Computed values

VMgO2 in Fd-3m, No. 227; DFT-HSE06; computed smallest valence-to-conduction band separation at the same k-point 3.08 eV; crystal density 4.64 g/cc; energy relative to competing phases -3 meV per atom
Al10Si2O19 in Pm; DFT-r2SCAN; elastic shear modulus 69 GPa; elastic modulus 176 GPa
tetragonal Ba2YCu3O6 in P4/mmm; r2SCAN+U; volume 14.7 A^3/atom [lab value: volume 14.75 Å³/atom (diffraction)]
Ba3B12Se2 in I4/mmm, No. 139; DFT-r2SCAN; net magnetic moment μ 0.00 μB/atom
K4SnF3 in I-43m; DFT-r2SCAN; formation energy -2.21 eV/atom
Hf2Y2N3 in R-3m, No. 166; DFT-r2SCAN; net magnetic moment μ 0.00 μB/atom
Pd11Ag24Te in P1; DFT-r2SCAN; bulk modulus 122 GPa
Cu2HfSi2 in P-3m1, No. 164; DFT-r2SCAN; computed energy gap 0.00 eV